DFT results

1. rhombohedral Al6N5As [R3, no. 146]: HSE06 unit cell dimension a 5.628 angstrom, c 15.66 angstrom, calculated density 3.558 g/cm^3, average nearest-neighbor distance ⟨dNN⟩ 1.943 angstrom
2. tetragonal RuAg7 [I4/mmm, no. 139]: r2SCAN longitudinal wave speed cL in a polycrystal 3.833 km/s, S-wave velocity of the polycrystalline material 1.769 km/s, θD from elastic constants 230.5 K
3. rhombohedral mercury dichloride (HgCl2) [R-3m, no. 166], using the CdCl2 cell parameters: rev-vdW-DF2 computed direct band gap 2.077 eV [lab value: unstrained HgCl2 (Pnma): band gap = 4.4 eV]
4. rhombohedral Sc5SeO4 [R-3m, no. 166]: r2SCAN mean density of states in a window of roughly ±0.2 eV centred on EF 0.486 states/eV per atom, G_VRH 88.80 GPa, Young's modulus E in the Hill approximation 223.7 GPa, elastic stiffness c11 273.5 GPa, elastic stiffness c12 88.72 GPa, elastic stiffness c13 105.0 GPa
5. MgLa3N [Pmmm]: HSE06 V/N 28.4 Å³ per atom
6. orthorhombic TiRuNi3Ga3 [Amm2, no. 38]: MACE-MPA-0 (machine-learned potential) V/N 13.0 Å³ per atom
7. Hg2STe [R3m]: LDA (VWN) mean density of states in a window of roughly ±0.2 eV centred on EF 0.091 states/eV per atom
8. zircon scandium orthovanadate, under uniaxial strain of -3.6% in the [001] direction: r2SCANh computed E_gap 4.08 eV [lab value: unstrained ScVO4 (I41/amd): optical gap = 3.49 eV (77 K, lowest band of the luminescence excitation spectrum)]
9. trigonal AuNiPd2 [P3m1, no. 156]: PET-OMat-S (machine-learned potential) elastic stiffness c44 39.88 GPa, Poisson's ratio (Voigt–Reuss–Hill average) 0.379, longitudinal wave speed cL in a polycrystal 4.091 km/s, S-wave velocity of the polycrystalline material 1.804 km/s, θD from elastic constants 245.8 K
10. monoclinic Bi2Si2O7 [C2/m, no. 12], (001) in-plane biaxial strain of +1%, no out-of-plane cell relaxation: PBEsol computed E_gap 2.25 eV
11. hexagonal Ti7P3 [P63mc, no. 186]: PET-OMat-S (machine-learned potential) V/N 15.3 Å³ per atom
12. trigonal BiAs5Se6Te3 [P3m1, no. 156], using the BiSb5Se6Te3 cell parameters: TM computed E_gap 0.23 eV